LaNi2Al (P6_3/mmc, hexagonal) by r²SCAN => bulk modulus 87 GPa
Na5SiAs3 (P2_1/c, monoclinic) by r²SCAN => bulk modulus 30 GPa
YRhInGa4 (P4/mmm, tetragonal) by r²SCAN => bulk modulus 94 GPa
K6Na14MgTl18 (Pm-3, cubic) by r²SCAN => bulk modulus 19 GPa
Ti3Ni5 (P4/mmm, tetragonal) by r²SCAN => bulk modulus 187 GPa
ordered CdTe0.2S0.8 (R3m, rhombohedral) by r2SCAN+rVV10 => bulk modulus 57 GPa
EuMn2Sb2 (P-3m1, trigonal) by r2SCAN+rVV10 => bulk modulus 47 GPa
CrNiRhIr (Pmm2, orthorhombic) by r²SCAN => bulk modulus 229 GPa
cubic tin(IV) pyrophosphate (Pa-3, cubic) by r²SCAN => bulk modulus 117 GPa
Ca4SiSb (P4/mmm, tetragonal) by r²SCAN => bulk modulus 39 GPa
VMn2Zn (P4/mmm) by r²SCAN => bulk modulus 102 GPa
Ni3CuZn4 (I4/mmm, tetragonal) by r²SCAN => bulk modulus 160 GPa
Au3In4 (C2/m, monoclinic) by r²SCAN => bulk modulus 80 GPa
Cu2SnTe3 (Imm2, orthorhombic) by r2SCAN+rVV10 => bulk modulus 54 GPa
MgSnN2 (magnesium tin nitride) (I-42d, tetragonal) by r²SCAN => bulk modulus 134 GPa
Ta5VW6 (Immm, orthorhombic) by r²SCAN => bulk modulus 255 GPa
Ba3CdTa2O9 (barium cadmium tantalate) (P-3m1, trigonal) by r²SCAN => bulk modulus 146 GPa
Ni3InTe2 (I4/mmm, tetragonal) by r²SCAN => bulk modulus 83 GPa
Ti2Rh3 (I4/mmm) by r²SCAN => bulk modulus 205 GPa
Cs2Ti2S9 (R3, rhombohedral) by r2SCAN+rVV10 => bulk modulus 19 GPa
BaTeS3 (Pnma, orthorhombic) by r2SCAN+rVV10 => bulk modulus 31 GPa
K2ZrTe3 (P21/c) by r2SCAN+rVV10 => bulk modulus 18 GPa
Sr3Pd2 (R-3, rhombohedral) by r²SCAN => bulk modulus 30 GPa
AlB (R3m, rhombohedral) by r²SCAN => bulk modulus 138 GPa
vacancy-ordered double perovskite Cs2PtBr6 (Fm-3m) by r2SCAN+rVV10 => bulk modulus 16 GPa
MgZn11Ga (C2/m, monoclinic) by r²SCAN => bulk modulus 80 GPa
Be3Al2Si6O18 (P6/mcc) by r²SCAN => bulk modulus 186 GPa; vs experiment: bulk modulus 180 GPa (beryl, hexagonal, single crystal, single-crystal elasticity measurement)
Ir7Zn5B3 (Pmma, orthorhombic) by r²SCAN => bulk modulus 241 GPa
BaPtSbO6 (P312) by r²SCAN => bulk modulus 97 GPa
Fe4RhAu (F-43m, cubic) by r²SCAN => bulk modulus 181 GPa
Zr3Co4Ge2Si2 (Immm) by r²SCAN => bulk modulus 162 GPa
ordered Sr0.5Ca0.5MoO4 (I-4m2, tetragonal) by r²SCAN => bulk modulus 72 GPa